DFT results

formula  symmetry  functional  remark  result  experiment
Sn₂BaS₅  Fd3̄m  r2SCAN+rVV10  -  volume 29.1 Å3/atom  Sn2BaS5 (Pccn): volume = 25.21 Å³/atom (293 K, diffraction)
AgTe₃  R3̄m  optB86b-vdW  -  enthalpy of formation 0.03 eV/atom  -
UMgSr₂O₆  P2₁/c  r²SCAN  -  4-phonon to total scattering rate ratio for heat-carrying modes (phonon BTE, r2SCAN, 300 K) 7 %  -
sodium yttrium sulfide (NaYS₂)  R3̄m  r²SCAN  -  optical permittivity ε_opt 4.74; lowest optic-mode frequency ω_opt,min 128 cm⁻¹; frequency of the highest phonon mode 333 cm⁻¹  -
SbNS₂F₆  C2/m  r2SCAN+D4  -  volume 16.4 Å3/atom  -
SnPb₆  R3̄m  isotropic Eliashberg theory in PBEsol  -  superconducting transition temperature from isotropic Eliashberg theory 5.0 K  -
Rb₅Sb₄  C2/m  r2SCAN+rVV10  -  theoretical E_gap 0.00 eV  -
CsSb₂ClF₆  Imm2  r2SCAN+rVV10  -  volume 19.2 Å3/atom  -
PbBaTeO₆  P312  HSE  -  theoretical E_gap 3.37 eV  -
CaAl2Se4  Cccm  r²SCAN  -  ε_elec from r2SCAN 5.29  -
CaYPt2  Fm-3m  r²SCAN  -  magnetization M 0.00 μ_B/atom  -
Ni₂TbGe₂  I4/mmm  r²SCAN  4f moments left out  magnetization M 0.00 μ_B/atom  -
Be₄RhLaSi₂  P4/mmm  r2SCAN+rVV10  -  magnetization M 0.00 μ_B/atom  -
ZnPtNbLi  F4̄3m  GGA-PBE  -  crystal density 10.09 g/cm³; energy relative to competing phases 27 meV per atom; crystal binding energy relative to isolated atoms 4.27 eV/atom  -
Lu2Br2Cl  C2/m  HSE06+D3  -  theoretical E_g^dir 1.62 eV; crystal density 7.09 g/cm³; energy relative to competing phases -9 meV per atom  -
Rh₅Ra₂B₄  Fmmm  GGA-PBE  -  enthalpy of formation -0.34 eV/atom  -